With MACE-MPA-0 (machine-learned potential), we obtain for Rh₂NiGe (No. 225) a formation energy of -0.32 eV/atom.
With Stillinger-Weber (force field), we obtain for Hg3ZnTe4 (I-42m) (remark: without LO-TO splitting) a highest zone-center phonon of 250 cm-1.
Calculations on Hf₄GeC₂Bi (No. 187) with r2SCAN+SOC yield a density of states within about 0.4 eV of the Fermi level of 0.406 states/eV per atom.
With DFT (PBEsol), we obtain for the point defect Mg_Si in fluorite-type NiSi₂ (1 in every 32 substituted) (remark: doubtful) a density of states within about 0.4 eV of the Fermi level of 0.305 states/eV per atom.
With optB86b-vdW, we obtain for the point defect Vac_Sb[0] (site 1 of 3) in InGa₅As₃Sb₃ (No. 25) (supercell size: 24 atoms, reference: pure elements) (remark: doubtful: it includes the strain energy of another functional's geometry) a formation energy of 1.14 eV.
With HSE12s, we obtain for a (001) film of CaCo4Sn6 (about 9 Å thick (on the ordered crystal's own axes), with Ge for the outermost Sn) a work function of 4.84 eV.
With SevenNet-l3i5 (machine-learned potential), we obtain for the point defect Vac_Co[0] in NbRuCoNi (No. 47) (supercell size: 32 atoms, reference: pure elements) a formation energy of 1.24 eV.
Calculations on the point defect Vac_Sn[0] in SnGe₅ (No. 25) (24-atom simulation cell) with r2SCAN meta-GGA yield a density of states within about 0.4 eV of the Fermi level of 0.217 states/eV per atom.
Calculations on the (100) face of Cd₂SeTe (No. 129) (film thickness 6.2 Å) with SCAN+rVV10 yield a density of states within about 0.2 eV of the Fermi level of 0.307 states/eV per atom.
Calculations on the point defect Vac_Pd[0] in Pd₄Ni₅ (No. 139) (27-atom simulation cell) with r2SCAN meta-GGA yield a density of states within about 0.4 eV of the Fermi level of 0.899 states/eV per atom, a spin polarisation near the Fermi level of -69.66 %, a net spin moment of the cell of 16.41 μB and a largest spin moment on one atom of 0.979 μB.
With mBEEF, we obtain for the (112̄0) face of LaScO₃ (No. 187) (film thickness 17.8 Å) (remark: doubtful: it includes the strain energy of another functional's geometry) a surface energy of 1.61 J/m2.
Calculations on a (11-20) film of SrPtAs (about 11 Å thick (on the ordered crystal's own axes), with Ba for the outermost Sr) with HISS+SOC yield a theoretical band gap of 0.00 eV.
With r2SCAN+rVV10, we obtain for a sheet of CoTeMoO6 (P21212) (2 layers) (remark: not the ground state) an electron affinity of 4.93 eV.
Calculations on the (100) face of MgPt₂Al (No. 139) (film thickness 6.1 Å) with HSE06 hybrid DFT (remark: doubtful: it includes the strain energy of another functional's geometry) yield a surface energy of 1.57 J/m2.
With r2SCAN meta-GGA, we obtain for the (10-10) surface of Hf2Ni4ZnAl (P-3m1) (10.5 Å film) a work function of 3.83 eV.
Calculations on alpha-Co₂Si with DFT (PBEsol) yield a lattice constant a of 4.807 Å, a lattice constant b of 3.670 Å and a lattice constant c of 6.973 Å. When Co2Si (Pnma) is measured, a = 4.906, b = 3.729, c = 7.09 Å (powder, Guinier X-ray diffraction, on the paper's own axes).
Calculations on the point defect Vac_Al[0] (12-fold site) in AgGa₄Al₃ (No. 2) (supercell size: 32 atoms, reference: pure elements) with SevenNet-0 (machine-learned potential) yield a formation energy of 0.02 eV.
With DFT (PBEsol), we obtain for the point defect Mo_Nb in KNbO₃ (No. 38) (1 in every 6 substituted) a substitution energy of 2.67 eV.
Calculations on the (010) face of Hf₂ZrIrAu₂Al₃ (No. 38) (film thickness 17.5 Å) with DFT (PBEsol) yield a surface energy of 2.06 J/m2.
With r2SCAN meta-GGA, we obtain for the (101̄0) face of TaCo₃ (No. 194) (film thickness 8.8 Å) a surface energy of 2.54 J/m2.
Calculations on the (100) face of ZrNbSb (No. 62) (film thickness 11.0 Å) with r2SCAN meta-GGA yield a work function of 3.02 eV.
With HSE06 hybrid DFT, we obtain for rorisite (CaFCl) (P4/nmm) a theoretical widest gap near the Fermi level of 7.301 eV and a theoretical gap between filled and empty levels of 7.301 eV.
With r2SCAN+D4, we obtain for the (11-20) surface of Ga3AlN4 (R3m) (7.9 Å film) an ionization potential of 5.82 eV.
With r2SCAN+rVV10, we obtain for the point defect Vac_Mo[0] in KFeMo₂O₈ (No. 147) (36-atom simulation cell) a net spin moment of the cell of 15 μB and a largest spin moment on one atom of 4.020 μB.